Computed values

We ran MACE-MPA-0 (machine-learned potential) on Hg₃Mg₃S₅Te (P3m1) and found that its stiffness matrix element C44 is 12.36 GPa, its Poisson's ratio (Voigt–Reuss–Hill average) is 0.363, its longitudinal acoustic velocity (polycrystalline average) is 3.616 km/s, its vt (polycrystal) is 1.678 km/s and its Debye temperature derived from elastic moduli is 188.6 K.

We ran r²SCAN+rVV10 on Pt₃S₂Se₄ (P3m1) and found that its stiffness matrix element C44 is 25.22 GPa and its Poisson's ratio (Voigt–Reuss–Hill average) is 0.222.

We ran HSE06 on Y2Sc3In2N7 (R3m) (-1.5% biaxial strain in the (0001) plane) and found that its theoretical minimum direct energy gap is 2.172 eV, its E_strain is 8.155 meV per atom and its average in-plane stress (σxx + σyy)/2 (tensile > 0) is -7.114 GPa.

We ran SCAN on BeCd₃Te₃S (Cm) (remark: doubtful: it includes the strain energy of another functional's geometry) and found that its E_f is -0.5 eV atom⁻¹.

When BaZrV₂O₈ (P-3m1) is calculated with r²SCAN (remark: doubtful), the directional harmonic mean hole mass ⟨1/mh*⟩⁻¹ is 2.111 m_e.

We ran SCAN0 on RbHS (I4/m) (lattice fixed to that of CsHS) and found that its theoretical minimum direct energy gap is 5.060 eV.

When Pb₃CdSSe₃ (Imm2) (+1% (001) biaxial strain, out-of-plane dimension fixed) is calculated with HSE12, the theoretical minimum direct energy gap is 1.788 eV.

We ran PBEsol on LiCaCoH6 (F-43m) and found that its lowest optical phonon frequency at Γ (imaginary shown as negative) is 198.2 cm^-1, its ε∞ (isotropic average) is 4.584, its n∞ (orientational average) is 2.141 and its birefringence Δn (ne − no) is 0.000.

We ran HSE06 on CaCo₂O₆ (P-31m) (uniaxial strain ε = +0.75% along [11-20]) and found that its magnetic moment per atom is 0.4 μB per atom.

We ran HSEsol on CaO and found that its theoretical band gap is 5.2 eV. Experimentally, it has a band gap of 7.03 eV.

When Pt8Pd (I4/mmm) is calculated with PET-OMat-S (machine-learned potential), the Voigt–Reuss–Hill shear modulus is 40.95 GPa, the modulus of elasticity (Hill average) is 116.2 GPa, the stiffness matrix element C11 is 307.2 GPa, the stiffness matrix element C12 is 182.5 GPa, the stiffness matrix element C13 is 227.3 GPa and the stiffness matrix element C33 is 262.2 GPa.

When AlB2-type MnB₂ (uniaxial strain ε = +0.75% along [1-100]) is calculated with r²SCAN, the density of states within about 0.4 eV of the Fermi energy is 0.142 states/eV per atom, the ω_max(Γ) of the simulation cell is 901.8 cm^-1, the largest local magnetic moment (spin contribution) is 3.006 μ_B, the E_strain is 0.722 meV per atom and the longitudinal stress in uniaxial tension (+) or compression (−) is 3.876 GPa. Measurements on unstrained MnB2 (P6/mmm) find an ordered moment of 2.6 μB (powder, for Mn, neutron diffraction).